UPt2Si2 (P4/nmm): calculated and measured properties

Lattice constant a. Calculations give 4.154 Å with PBEsol. In the lab it is 4.192 Å.

Lattice constant c. Calculations give 9.77 Å with PBEsol. Experiment gives 9.691 Å (diffraction), 9.691 Å (CaBe2Ge2 type) and 9.687 Å.

Volume. Calculations give 17.56 Å³/atom with PBE, 16.86 Å³/atom with PBEsol, 17.52 Å³/atom with r2SCAN and 17.44 Å³/atom with MACE-MPA-0 (machine-learned potential). Measurements give 17.07 Å³/atom (diffraction).

Band gap. Calculations give 0.00 eV with AM05, 0.00 eV with PBEsol+SOC, 0.00 eV with r2SCAN, 0.00 eV with PBE, 0.00 eV with OFR2, 0.00 eV with HSE06 and 0.00 eV with PBEsol. Experiment gives 0 eV (a metal, no gap).